{"compound": "perovskite KNiF3", "space_group": "#221", "experiment": "bulk modulus 85.1 GPa (adiabatic)", "method": "r²SCAN+D4", "bulk modulus B0 [GPa]": 87}
{"compound": "NiTa2O6", "space_group": "#136", "system": "r2SCAN-optimized structure", "method": "HSE", "remark": "on the structure from r²SCAN", "ε∞": 4.83}
{"compound": "hexagonal CuS", "method": "PBE+D3", "magnetic moment per atom [Bohr magnetons per atom]": 0.00}
{"compound": "monoclinic SrAl2O4", "system": "r2SCAN-optimized structure", "experiment": "optical gap 6.5 eV (onset of fundamental absorption in VUV spectra)", "method": "DD-r²SCANH with spin-orbit coupling", "calculated smallest valence-to-conduction band separation at the same k-point [eV]": 8.11}
{"compound": "C15 YIr2", "experiment": "a = 7.524 Å (C15 Cu2Mg type)", "method": "rVV10", "unit-cell edge length a [Å]": 7.652}
{"compound": "EuCdGeSe4", "space_group": "#40", "experiment": "a = 10.752, b = 10.627, c = 6.674 Å (293 K, X-ray diffraction, on the paper's own axes)", "method": "vdW-DF2", "unit-cell edge length a [Å]": 11.072, "b [Å]": 11.018, "c [Å]": 6.968}
{"compound": "chalcopyrite CuFeS2", "experiment": "volume 18.22 Å³/atom (diffraction)", "method": "vdW-DF2", "mean atomic volume [Å3/atom]": 19.7}
{"compound": "Ba2GdInTe5", "space_group": "#36", "experiment": "a = 4.501 Å (153 K, X-ray diffraction, on the paper's own axes)", "method": "PBE+D3", "unit-cell edge length a [Å]": 4.540, "b [Å]": 20.042, "c [Å]": 14.008}
{"compound": "Mo5Ge3", "space_group": "#193", "method": "vdW-DF3-opt2", "μ_spin(Mo) [μB]": 0.00}
{"compound": "chalcopyrite CuGaTe2", "space_group": "#122", "method": "r²SCAN0", "second-order elastic constant C33 [GPa]": 81.5, "second-order elastic constant C44 [GPa]": 39.0, "second-order elastic constant C66 [GPa]": 38.4}
{"compound": "NaSc(SeO3)2", "space_group": "Pnma", "experiment": "a = 12.807, b = 5.465, c = 8.141 Å (298 K, diffraction, on the paper's own axes)", "method": "rev-vdW-DF2", "unit-cell edge length a [Å]": 12.700, "b [Å]": 5.536, "c [Å]": 8.184}
{"compound": "karrooite (MgTi2O5)", "space_group": "#63", "system": "r2SCAN-optimized structure", "experiment": "band gap 3.4 eV (pseudobrookite)", "method": "DD-RSH-CAM", "calculated smallest valence-to-conduction band separation at the same k-point [eV]": 5.99}
{"compound": "orthorhombic PdS2", "space_group": "#61", "system": "geometry optimized at the r²SCAN+rVV10 level", "experiment": "band gap 0.7 eV", "method": "HSE", "calculated energy gap [eV]": 0.87}
{"compound": "MgAl2O4 spinel", "space_group": "#227", "method": "r²SCANh", "calculated energy gap [eV]": 7.16}
{"compound": "ilmenite NaBiO3", "space_group": "R-3", "experiment": "volume 14.30 Å³/atom (diffraction)", "method": "LDA", "mean atomic volume [Å3/atom]": 13.8}
{"compound": "A15 Zr3Au", "space_group": "#223", "method": "HSEsol", "formation energy per atom [eV per atom]": -0.37}